Calculated properties

formula; symmetry; case; functional; result; observed
tetragonal Ca1 N1 O1 Y1; P4/mmm; -; SevenNet-0 (machine-learned potential); volume 14.4 Å³/atom; -
monoclinic plumbous chloride; P2₁/m; (100) in-plane biaxial strain of +1%; HSE06; volume 30.7 Å³/atom; unstrained PbCl2 (Pnma): volume 25.91 Å³/atom (diffraction)
Sn2TiSe6; C2/m; -; rVV10; average Sn-site bond length (6 nearest neighbors) 2.777 Å; -
Ag2ZnGeS4; I-42m; -; optPBE-vdW; electron effective mass m* 0.11 m0; -